Calculated properties

BLYP gives Sn2Zn3RhLa3 (space group P-62m) (remark: doubtful: it includes the strain energy of another functional's geometry) an E_f of -0.6 eV per atom. DFT-r2SCAN gives CuUBa2S6 (space group Fm-3m) an E_f of -1.6 eV per atom. SevenNet-0 (machine-learned potential) predicts that Sn3Ni8 (space group C2/m) has a Voigt–Reuss–Hill shear modulus of 33.40 GPa, a Hill Young's modulus E_H of 93.59 GPa, a VRH Poisson's ratio of 0.401, a v_L (polycrystal) of 4.631 km s⁻¹, a polycrystalline shear wave velocity of 1.882 km s⁻¹ and a θ_D from elastic constants of 268.3 K. DFT-PBEsol predicts that Ir4SiGe (space group Pmn2_1) (on the lattice of Co4SiGe) has a θ_D from elastic constants of 551.9 K. DFT-PBEsol predicts that UIr (space group P21/c) (+1.5% uniaxial strain along [010]) has a mean atomic volume of 20 Å³ per atom. In the lab, unstrained UIr (P21) shows a volume of 20.57 Å³/atom (diffraction). LDA (VWN) predicts that Nb2SSeTe2 (space group P3m1) has a density of states within about 0.2 eV of the Fermi energy of 0.927 states/eV per atom. HSE06+D3(BJ) gives C4H12P10S8 (space group P-1) (at 1 GPa) a computed minimum direct energy gap of 1.027 eV. DFT-r2SCAN gives W4BC (space group P2/c) a mean atomic volume of 13 Å³ per atom.